Computed values

Measurements on BiNbO4 (P-1) find a band gap of 3.36 eV (powder, diffuse reflectance). At the LDA level, bismutocolumbite (bismuth orthoniobate) shows a computed least direct gap of 3.03 eV.